Calculations on C3GeSn2 (P3m1) (at a pressure of 2 GPa) with r²SCAN yield a DOS near E_F (about ±0.2 eV) of 0.241 states/eV per atom. With PBEsol, we obtain for β-iron monoboride (AFM stacking of FM (010) layers) a DOS near E_F (about ±0.2 eV) of 0.902 states/eV per atom, a highest spin magnetic moment among all atomic sites of 0.983 μB and a ΔE relative to the FM-initialized calculation of 60.65 meV per Fe atom. As measured, FeB (Pnma) has an ordered moment of 1.1 μB (for Fe, 4 K, magnetisation). Calculations on AlFe2InSc4 (Pmmm) with PBEsol yield a DOS near E_F (about ±0.2 eV) of 0.381 states/eV per atom. Calculations on CoCu2Ni (Pmm2) (+1.5% [001] uniaxial strain) with PBEsol yield a DOS near E_F (about ±0.2 eV) of 1.075 states/eV per atom, a mean Fermi velocity ⟨v_F⟩ of 2.443 10⁵ m/s, a DOS spin polarization near E_F of -63.22 % and a highest spin magnetic moment among all atomic sites of 1.667 μB.